* LaCo3Rh2 (Cmmm): optPBE-vdW net magnetic moment 0.85 μB/atom
* A15 Mo3Pt, Fe at the Mo position, 1 in 24: DFT-r2SCAN substitution energy 0.45 eV
* TaNb2WS8 (P-6m2), P at the S position (site 3 of 4), 1 in 32: r2SCAN+rVV10+SOC (remark: doubtful: the cells may differ in a second way, such as a distortion that only some of them made, so their differences needn't come from the stated change) density of states within about 0.4 eV of the Fermi level 0.477 states/eV per atom
* Ag6SiSO8 (I41/amd), Hf substituting for Ag (4-fold site), 1 in 12: DFT-r2SCAN mean distance from the doped site to its 4 nearest neighbours 2.096 Å, change in volume per atom 5.800 %
* Ba2PtPd (P2_1/m): DFT (LDA) (remark: doubtful: it includes the strain energy of another functional's geometry) formation energy -0.56 eV/atom
* LaSc3Lu4S12 (Pm): DFT-r2SCAN volume 22.2 Å³/atom
* Fe3AlSi2 (P4/mmm): DFT-PBEsol bulk modulus 239 GPa
* rhombohedral LaAlO3, Hg at the Al position, 1 in 14: DFT-HSE06 calculated widest gap near the Fermi level 3.959 eV, calculated gap between filled and empty levels 0.757 eV, net spin moment of the cell 1 μB, largest spin moment on one atom 0.247 μB; vs experimental value: undoped LaAlO3 (R-3c): band gap 5.6 eV (single crystal, optical measurement)
* RbAlSbH (R3m), neutral H vacancy, 32-atom cell: DFT-r2SCAN mean outward shift of the defect site's first shell of neighbours -0.028 Å, largest shift of a host atom 0.028 Å
* ordered Hf0.25Ti1.75N (Imm2), neutral vacancy on the N sublattice (site 3 of 3), 36-atom cell: DFT (LDA) density of states within about 0.4 eV of the Fermi level 0.593 states/eV per atom
* VTe2 (P-6m2): HSE06+D3(BJ) density of states within about 0.4 eV of the Fermi level 0.277 states/eV per atom, spin polarisation near the Fermi level 32.62 %, largest spin moment on one atom 1.640 μB
* CuCdAlS3 (Cm): r2SCAN+D3(BJ)-ATM mean electron effective mass 0.21 m_e